First-principles data

## monoclinic Rb3KCu2P2 in Pm, substitutional Sr on the K site, on 1 of 6 sublattice sites
HSE results
calculated widest gap near the Fermi level: 1.654 eV
calculated gap between filled and empty levels: 0.000 eV

## rhombohedral Pb7S6Se in R-3
r2SCAN0 results
calculated widest gap near the Fermi level: 1.917 eV
calculated gap between filled and empty levels: 1.917 eV

## InClBr2 in C2
v2-sregTM results
calculated widest gap near the Fermi level: 3.066 eV
calculated gap between filled and empty levels: 3.066 eV

## Sr3CoPtO6 in R-3c, Ga substituting for Pt, 1 in 4
HSE results
remark: doubtful
calculated widest gap near the Fermi level: 1.639 eV

## cubic hafnium vanadate in Pa-3, substitutional In on the Hf site, on 1 of 4 sublattice sites
HSE results
calculated widest gap near the Fermi level: 4.009 eV
calculated gap between filled and empty levels: 0.000 eV
net spin moment of the cell: 1 μB
largest spin moment on one atom: 0.074 μB

## monoclinic CdIn2S2Se2 in C2, neutral vacant Cd site, 35 atoms per supercell
r2SCANh results
calculated widest gap near the Fermi level: 1.202 eV
calculated gap between filled and empty levels: 0.574 eV
net spin moment of the cell: 2 μB
largest spin moment on one atom: 0.436 μB
observed: undoped CdIn2S2Se2 (phase not stated): band gap = 1.95 eV (298 K)

## trigonal Hf2Sn3S10 in P-3m1, neutral vacant S site (site 4 of 5), 45 atoms per supercell
HSE06+D3(BJ) results
calculated widest gap near the Fermi level: 1.349 eV
calculated gap between filled and empty levels: 1.349 eV

## Mg2Sn2P3As in C2, Ge substituting for P (site 1 of 2), 1 in 12
rVV10 results
remark: doubtful: the moment doesn't fit the electron count, so bands are partly filled on this k-mesh
calculated widest gap near the Fermi level: 0.333 eV
calculated gap between filled and empty levels: 0.000 eV

## monoclinic Cd5SSe3Te in Cm, neutral vacant Se site (site 2 of 3), 30 atoms per supercell
HSE results
calculated widest gap near the Fermi level: 1.108 eV
calculated gap between filled and empty levels: 1.108 eV

## delafossite LaCuO2, substitutional As on the Cu site, on 1 of 8 sublattice sites
HSE results
remark: doubtful
calculated widest gap near the Fermi level: 1.553 eV

## monoclinic Sr2MnZnO2S2 in Cm
HSE results
calculated widest gap near the Fermi level: 3.168 eV
calculated gap between filled and empty levels: 3.168 eV
largest spin moment on one atom: 4.050 μB

## SrS3 in Aea2, Lu substituting for Sr, 12.5% Lu
r2SCAN+rVV10 results
calculated widest gap near the Fermi level: 0.865 eV
calculated gap between filled and empty levels: 0.000 eV

## rhombohedral H4MnAs3NS6 in R3, substitutional P on the N site, on 1 of 4 sublattice sites
HSE results
calculated widest gap near the Fermi level: 2.844 eV
calculated gap between filled and empty levels: 2.844 eV
net spin moment of the cell: 20 μB
largest spin moment on one atom: 4.534 μB
observed: undoped H4MnAs3NS6 (R3): band gap = 2.08 eV (optical absorption edge)

## Rb2Co2NiS4 in Fmmm
HSE results
calculated widest gap near the Fermi level: 1.968 eV
calculated gap between filled and empty levels: 1.968 eV
largest spin moment on one atom: 1.069 μB

## tetragonal La3O4At in P4/mmm, substitutional Y on the La site (4-fold site), on 1 of 12 sublattice sites
HSE results
calculated widest gap near the Fermi level: 3.698 eV
calculated gap between filled and empty levels: 3.698 eV

## monoclinic Cs2PdSeTe in Cm, substitutional As on the Te site, on 1 of 7 sublattice sites
HISS results
calculated widest gap near the Fermi level: 1.077 eV
calculated gap between filled and empty levels: 1.077 eV
net spin moment of the cell: 1 μB
largest spin moment on one atom: 0.393 μB